PBE run on CrGeTe3, nanosheet, -1.2% equibiaxial in-plane strain finished: electron affinity = 4.58 eV
PBE run on PbMgSeTe (R3m) finished: ΔE_f = -0.72 eV per atom
PBE run on Na2W3O9 (P-3m1) (remark: doubtful: it includes the strain energy of another functional's geometry) finished: ΔE_f = -2.24 eV per atom
PBEsol run on ordered Mg0.5Cd0.25Zn0.25S (C2/m) (remark: without LO-TO splitting) finished: ω_max(Γ) = 306 cm-1
PBEsol run on Ag3P (P63/mmc) finished: ΔE_f = 0.14 eV per atom
PBE run on NiFe (Pm-3m) finished: density of states within about 0.2 eV of the Fermi energy = 1.577 states/eV per atom, avg. Fermi velocity v_F = 2.450 10⁵ m/s, DOS spin polarization near E_F = -81.57 %, largest single-site spin moment (m_max) = 2.791 Bohr magnetons; vs lab value: Fe0.5Ni0.5 (alloy, Fm-3m): ordered moment = 2.6 μB (for Fe, neutron diffraction and magnetometry)
SevenNet-0 (machine-learned potential) run on Al3As2Sb (I-4m2) finished: softest optical mode frequency at q = 0 (negative if unstable) = 76.52 cm-1
r2SCAN+D3(BJ) run on CaFCl (P4/nmm), at the lattice parameters of SrFCl finished: static relative permittivity = 23.6
PET-OMat-S (machine-learned potential) run on Hf2Ti5IrSi8 (Pm) (remark: without LO-TO splitting) finished: ω_max(Γ) = 439 cm-1
LDA run on SrLaGaO4 (I4mm), [110] axis strained uniaxially by +2% finished: orientationally averaged effective hole mass (harmonic average) = 2.213 m0
PBEsol run on La2TiAlSe6 (P4/mmm) finished: total DOS at the Fermi energy = 0.506 states/eV per atom
PBE run on WC-type TaN finished: V/N = 10.9 Å³/atom; vs lab value: volume = 10.78 Å³/atom (diffraction)
LDA run on ordered Hg0.5Cd0.5Se0.5Te0.5 (Pmm2), -3% (010) biaxial strain finished: strain energy per atom = 12.48 meV/atom, mean in-plane normal stress in the tension-positive convention = -2.191 GPa
PBE run on NiAgCu2 (R-3m) finished: density of states within about 0.2 eV of the Fermi energy = 0.530 states/eV per atom, avg. Fermi velocity v_F = 5.491 10⁵ m/s, DOS spin polarization near E_F = -15.16 %, largest single-site spin moment (m_max) = 0.189 Bohr magnetons
SCAN run on Ba2AlTaO6 (P4/mmm) finished: theoretical E_g^dir = 1.660 eV
PET-MAD-S 1.6 (machine-learned potential) run on LiLu4AlSe8 (F-43m), +1.2% biaxial strain in the (110) plane finished: V/N = 26.0 Å³/atom
r2SCAN+SOC run on WN (P63mc) finished: theoretical E_g = 0.00 eV
MACE-MPA-0 (machine-learned potential) run on Ba2MnVO6 (P4/mmm) finished: C44 = 81.83 GPa
mBJ run on ordered Hf0.25Zr0.25Ti0.5O2 (P2) finished: theoretical E_g^dir = 4.008 eV
PBEsol run on ordered CdSe0.25Te0.75 (I-42m) finished: V/N = 32.3 Å³/atom
MACE-MPA-0 (machine-learned potential) run on MgPdGa6 (P4/mmm) finished: V/N = 19.0 Å³/atom
r2SCAN+rVV10 run on CdI2-type SnSe2 finished: C33 = 27.53 GPa, C44 = 8.99 GPa, Poisson's ratio (Hill) = 0.247
PBE run on ordered Hf0.25Zr0.75O2 (P-4m2), +0.8% (001) biaxial strain finished: theoretical E_g^dir = 4.082 eV
r2SCAN run on Ru3Rh (P-6m2) finished: ΔE_f = 0.00 eV per atom
PBE run on beta-Ge3N4 (P63/m) finished: theoretical E_g^dir = 2.146 eV
PBE run on Zr2Fe3Ga (P63/mmc) finished: a = 5.018 angstrom, length of lattice vector c = 8.190 angstrom
PBE0@PBE run on CdGe2I6 (P-3m1) finished: theoretical E_g^dir = 3.411 eV
MACE-MPA-0 (machine-learned potential) run on Fe3Co2Ni (Cmmm) finished: bulk elastic modulus = 193 GPa
r2SCAN+rVV10 run on BN (P-6m2), -0.8% biaxial strain in the (0001) plane finished: softest optical mode frequency at q = 0 (negative if unstable) = 54.17 cm-1
MACE-MPA-0 (machine-learned potential) run on GePb3C3Sn (Pmm2), [100] axis strained uniaxially by -2.25% finished: strain energy per atom = 2.869 meV/atom, uniaxial stress σ (positive in tension) = -1.921 GPa
WC run on ordered Si0.5Sn0.5 (P63mc) finished: V/N = 27.4 Å³/atom
PBE run on Sc2GeSiO7 (Cm), at the lattice parameters of In2GeSiO7 finished: nearest-neighbor distance averaged over all atoms = 1.784 angstrom, average Sc-site bond length (6 nearest neighbors) = 2.183 angstrom